Calculations on SrCuMg30O32 (space group P4/mmm) with r2SCAN+U yield a mass per unit volume of 3.77 g/cm³ and an energy relative to the most stable decomposition products of 47 meV atom⁻¹.

With r2SCAN+D4, we obtain for AlTe3 (space group Ibam) an exfoliation energy per unit area of 14.7 meV Å⁻².

Calculations on KLiSc2Te4 (space group Cmcm) with r2SCAN+rVV10 yield an incompressibility of 39 GPa.

With r2SCAN+D3, we obtain for Sr6Rh (space group Pnma) a formation energy from the elements of -0.13 eV atom⁻¹.

With the study of a defect (r2SCAN+rVV10, against HSE06's band edges), we obtain for a Te dopant on an I site in ThPI (space group R-3m) a defect formation energy at mid-gap under the most favorable growth conditions of 0.36 eV.

Calculations on Zr2SbO2 (space group I4/mmm) with r²SCAN yield a mass per unit volume of 7.07 g/cm³, a cohesive energy (E_coh) of 6.42 eV atom⁻¹ and a total density of states (TDOS) at E_F of 0.303 per eV per atom.

With r2SCAN+U, we obtain for Ca7Cu16NiO32 (space group C2) (remark: the magnetic order is undecided) a max. atomic moment of 1.69 Bohr magnetons, a magnetisation μ_0M of 0.04 T and an energetic preference for ferromagnetism over the lowest-lying alternative ordering of 0.0 meV per magnetic atom.

With r2SCAN+rVV10, we obtain for the (0001) face of Sc18Sb4N17 (space group P-3m1) a surface energy of 0.25 J m⁻².

Calculations on CsSiAsTe (space group P-43m) with r²SCAN yield a calculated E_g of 2.04 eV.

With r²SCAN, we obtain for the (112) face of Th5AgIn2 (space group I4/mcm) a work function φ of 3.42 eV.

With r2SCAN+rVV10, we obtain for the (132) face of Zn2InAsSe2 (space group Imm2) a surface energy of 0.60 J m⁻².

With r²SCAN, we obtain for Rh (space group P63/mmc) a cell volume per atom of 13.7 A^3/atom. In experiments on Rh (Fm-3m), the volume is 13.75 Å³/atom (diffraction).